formula & space group & case & method & remark & result & experimental value \\
\hline
tetragonal CrAg$_{8}$ & I4/mmm & - & DFT-LDA & - & density of states within about 0.2 eV of the Fermi level 0.325 states/eV per atom; spin polarisation near the Fermi level -11.10 %; largest spin moment on one atom 3.767 μB & - \\
orthorhombic ZrTa$_{2}$C & Cmmm & ε$_{biax}$ = +2% in the (001) plane, all other strains zero & PET-OMat-S (machine-learned potential) & without LO-TO splitting & highest zone-center phonon frequency 670 cm⁻¹ & - \\
rhombohedral MgGeTe$_{2}$ & R$\bar{3}$m & - & PET-OMat-S (machine-learned potential) & - & bulk modulus 47 GPa & - \\
tetragonal HfZrCu & I4mm & - & DFT (r2SCAN) & - & resistivity from phonons at 300 K (in the basal plane) 28.57 μΩ cm; resistivity from phonons at 300 K (along c) 41.46 μΩ cm; electron-phonon coupling constant λ 0.387; electrons' mean free path at 300 K 6.635 nm & - \\
monoclinic In$_{2}$TeS$_{4}$ & C2/m & - & DFT-LDA & - & volume 24.2 Å³ per atom & - \\
monoclinic Cu$_{2}$BeSiS$_{3}$Se & Cm & - & GW (G0W0@PBEsol) & - & computed band gap 2.15 eV & - \\
B5PAs3Sb & R3m & - & PET-OMat-S (machine-learned potential) & - & formation energy 0.06 eV per atom & - \\
MgVGe & P4/nmm & at 6 GPa & DFT-LDA & - & volume 15.1 Å³ per atom & - \\
tetragonal Rb$_{2}$CaCl$_{2}$I$_{2}$ & I4/mmm & +2% isotropic strain within the (001) plane & hybrid DFT (HSE06) & - & computed smallest direct gap 5.092 eV & - \\
tetragonal Cs$_{4}$TlCl$_{5}$ & I4 & - & DFT (PBEsol) & - & shear modulus (Hill average) 6.48 GPa; Young's modulus (Hill average) 16.95 GPa; elastic constant C11 31.26 GPa; elastic constant C12 9.22 GPa; elastic constant C13 5.40 GPa & - \\
rhombohedral CdIn$_{2}$SnO$_{6}$ & R3 & - & DFT-LDA & doubtful & mean electronic relative permittivity 5.032; long-wavelength refractive index (mean over directions) 2.243 & - \\
MgCd2SeSTe & Cm & +2% biaxial strain in the (001) plane & hybrid DFT (HSE06) & - & lowest optical phonon at the zone centre (negative if imaginary) 51.58 cm⁻¹ & - \\
cubic Au$_{7}$Cu & Fm$\bar{3}$m & - & hybrid DFT (HSE06) & without LO-TO splitting & highest zone-center phonon frequency 158 cm⁻¹ & - \\
tetragonal BaAg$_{2}$P$_{2}$ & I4/mmm & - & AM05 & doubtful: it includes the strain energy of another functional's geometry & formation energy -0.48 eV per atom & - \\
trigonal Zr$_{4}$In$_{2}$BO & P$\bar{3}$m1 & - & MACE-MPA-0 (machine-learned potential) & - & formation energy -0.92 eV per atom & - \\
orthorhombic Na$_{2}$PdS$_{2}$ & Cmc2$_{1}$ & - & HSEsol & - & computed smallest direct gap 2.607 eV; hole mass (harmonic mean over directions) 1.256 m_e & - \\
tetragonal LaPt$_{2}$Ge$_{2}$ & I4/mmm & - & GAM & - & density of states within about 0.2 eV of the Fermi level 0.715 states/eV per atom & - \\
RbLiGa2S4 & I-4 & +3% biaxial strain in the (100) plane, other dimensions held & DFT (r2SCAN) & without LO-TO splitting & highest zone-center phonon frequency 357 cm⁻¹ & - \\
YInGe2O7 & C2 & - & r2SCAN+D3(BJ) & - & hole mass (harmonic mean over directions) 1.438 m_e; highest zone-centre vibration of the computed cell 921.3 cm⁻¹ & - \\
rhombohedral ordered Hg$_{0.2}$Zn$_{0.8}$Te & R3m & - & hybrid DFT (HSE06) & - & volume 30.2 Å³ per atom & - \\
monoclinic molybdenum diarsenide & C2/m & external pressure of 10 GPa & DFT (PBEsol) & - & volume 15.7 Å³ per atom & MoAs2 (C2) at ambient pressure: volume = 16.77 Å³/atom (diffraction) \\
monoclinic Ca$_{2}$ZnO$_{2}$I$_{2}$ & C2/m & - & DFT (PBEsol) & - & static dielectric constant 14.0 & - \\
ZrCu2Ga & Fm-3m & -1.5% uniaxial strain along [111] & HISS+SOC & - & volume 14.7 Å³ per atom & - \\
monoclinic Sr$_{2}$Ti$_{2}$SnO$_{8}$ & C2/m & - & G0W0+BSE & - & binding energy of the lowest direct exciton 1.054 eV; energy of the lowest bright exciton 4.336 eV; refractive index at 589 nm with excitons 2.055 & - \\
rhombohedral FePtO$_{3}$ & R$\bar{3}$ & - & hybrid DFT (HSE06) & not the ground state & computed band gap 0.00 eV & - \\
orthorhombic HgZn$_{2}$S$_{3}$ & Imm2 & - & DFT (PBEsol) & without LO-TO splitting & highest zone-center phonon frequency 329 cm⁻¹ & - \\
monoclinic La$_{4}$Te$_{2}$Se$_{2}$H$_{3}$F & Cm & - & DFT (r2SCAN) & - & mean electron effective mass 0.36 electron masses & - \\
monoclinic Hf$_{4}$Al$_{2}$Si$_{3}$Ge & Cm & - & DFT (PBEsol) & - & density of states within about 0.4 eV of the Fermi level 0.398 states/eV per atom; highest zone-centre vibration of the computed cell 437.3 cm⁻¹; energy of mixing from Hf2AlSi2 and Hf2AlGe2 in the Immm structure 3.526 meV/atom & - \\
rhombohedral Mo$_{2}$Cr$_{3}$Fe & R$\bar{3}$m & - & hybrid DFT (HSE06) & - & volume 12.4 Å³ per atom & - \\
monoclinic Zn$_{2}$HfTiN$_{4}$ & P2/m & - & N12 & - & bulk modulus 221 GPa & - \\
rhombohedral Sc$_{2}$SbAsO$_{6}$ & R3m & - & DFT (r2SCAN) & - & density 4.328 g/cm³; mean distance to the nearest neighbour 1.930 Å; lattice constant a 5.808 Å; lattice constant c 15.08 Å; mean distance from the Sb site to its 3 nearest neighbours 1.997 Å & - \\
hexagonal MoRu$_{3}$Co$_{2}$ & P$\bar{6}$m2 & - & r2SCAN+rVV10 & - & formation energy 0.20 eV per atom & - \\